Crystal; Symmetry; Case; Method; Remark; Result; lab value
Ag2SbInTe4; C2; on the lattice of Ag2SbGaTe4; HLE16; doubtful; hole effective mass (harmonic mean over directions) 0.997 m_0; -
CuY3S6; P-1; -; DFT-PBEsol; -; heat of formation -1.57 eV atom⁻¹; -
C14H6Mn2O6; P-1; at 6 GPa; rVV10; -; mean atomic volume 9.4 A^3/atom; C14H6Mn2O6 (P-1) at ambient pressure: volume 12.14 Å³/atom (150 K, diffraction)
SnAs4Se7; P-3m1; +1.2% uniaxial strain along [11-20]; DFT (LDA); -; calculated E_g 0.23 eV; -
BeAs2; C2/c; +0.8% biaxial strain in the (001) plane; DFT-HSE06; -; "unit-cell parameter a 10.74 Å; b 10.74 Å; lattice constant c 8.322 Å; crystallographic density D_x 4.647 g/cm^3; mean distance to the closest neighbouring atom 2.236 Å; smallest first-neighbour distance of arsenic 2.209 Å"; -
Al3GaPd4La2; P-4m2; -3.6% uniaxial strain along [001]; DFT-r2SCAN; -; ⟨ε_⊥⟩ 1.582 %; -
ordered Ge1.5Sn0.5C3; R3m; -; revTPSS; -; D(E) averaged from about 0.2 eV below to about 0.2 eV above E_F 0.125 states/eV per atom; -
TaNb3N4; P21/m; at 12 GPa; DFT-r2SCAN; doubtful: the cell's symmetry or starting geometry may have kept it from a lower structure; D(E) averaged from about 0.4 eV below to about 0.4 eV above E_F 0.340 states/eV per atom; -
Nb3Co2Cu; P4/mmm; -; MACE-MPA-0 (machine-learned potential); without LO-TO splitting; highest Γ-point phonon frequency 196 cm^-1; -
WSnSe4; P2/m; -; DFT-HSE06; doubtful: it includes the strain energy of another functional's geometry; heat of formation -0.26 eV atom⁻¹; -
CoPtFe5Mn; Amm2; -; MACE-MPA-0 (machine-learned potential); -; heat of formation -0.02 eV atom⁻¹; -
X2-yttrium orthosilicate; C2/c; +2% biaxial strain in the (001) plane, other dimensions held; DFT-r2SCAN; -; "E_strain 8.258 meV/atom; direction-averaged in-plane stress σ_ip (positive for tension) 5.269 GPa"; -
Hf4TiTa; Amm2; -; PBEsol+DMFT; -; calculated E_g 0.00 eV; -
sulfur; P-1; -; rev-vdW-DF2; doubtful; electron band mass 1.05 m_0; -
CuAu6V; P4/mmm; -; PBEsol+DMFT; -; "maximum dynamically screened moment of a d shell in the paramagnetic state 3.239 Bohr magnetons; highest instantaneous on-site magnetic moment of the d electrons 3.416 Bohr magnetons"; -
bismuth monotelluride; F-43m; -; MS1; -; "D(E) averaged from about 0.4 eV below to about 0.4 eV above E_F 0.804 states/eV per atom; energy difference ΔE vs. the rock salt (B1) structure 301.9 meV/atom"; -
Sc4AuAg2Al; R-3m; -; DFT-r2SCAN; -; mean atomic volume 19.7 A^3/atom; -
UV2O6; C2/m; -; DFT-PBEsol; -; largest single-site spin moment (m_max) 1.362 Bohr magnetons; -
scheelite-type calcium molybdate; I41/a; +0.8% biaxial strain in the (100) plane; BEEF-vdW; -; mean atomic volume 13.9 A^3/atom; unstrained CaMoO4 (I41/a): volume 12.99 Å³/atom (298 K, diffraction)
Au3CuNi2Pt6Rh4; P1; -; DFT-PBEsol; -; mean atomic volume 14.3 A^3/atom; -
Ge; C2/m; -; DFT (LDA); without LO-TO splitting; highest Γ-point phonon frequency 308 cm^-1; Ge (diamond, Fd-3m): highest zone-centre phonon 300.7 cm⁻¹ (single crystal, 298 K, Raman scattering)
NiCoGe2Si2; R3m; at 5 GPa; DFT-PBEsol; -; D(E) averaged from about 0.2 eV below to about 0.2 eV above E_F 0.200 states/eV per atom; -
Co3Ga; Fm-3m; -; RPA@PBEsol; doubtful: it includes the strain energy of another functional's geometry; heat of formation -0.13 eV atom⁻¹; -
bismuth selenobromide; P21/m; -; DFT (LDA); -; calculated E_g 0.85 eV; BiSeBr (Pnma): optical gap 1.5 eV (light polarised E parallel to c)
Sn3Np; Pm-3m; -; DFT-r2SCAN; -; mean atomic volume 25.9 A^3/atom; volume 24.77 Å³/atom (diffraction)
InAg3P2O8; C2/m; -; DFT-HSE06; -; "calculated smallest direct gap 3.342 eV; hole effective mass (harmonic mean over directions) 2.442 m_0"; -
Hf2SnSr3O9; P4/mmm; at 1.5 GPa; DFT-PBEsol; -; calculated smallest direct gap 3.477 eV; -
C4H7BrINTe2; Cc; -; DFT (LDA); -; hole effective mass (harmonic mean over directions) 2.283 m_0; -
gamma′-tetracobalt nitride; -; -; vdW-DF2; -; "R(589 nm) 56.53 %; index of refraction at 589 nm 2.507; imaginary refractive index (589 nm) 3.282; index of refraction at 193 nm 1.062; imaginary refractive index (193 nm) 1.726"; -
In3MgCa3Sr; R3m; R3m order with 25% unlike pairs; DFT-r2SCAN; -; "D(E) averaged from about 0.4 eV below to about 0.4 eV above E_F 0.492 states/eV per atom; configurational energy relative to the ordered R3m structure containing 50% unlike pairs 5.216 meV/atom"; -
CaAg2Cl4; C2/m; -; PET-OMAD-S (machine-learned potential); -; K_0 24 GPa; -
AmOBr; -; sheet, +0.75% biaxial strain in its plane; DFT-r2SCAN; -; magnetic moment 2.00 μB/atom; -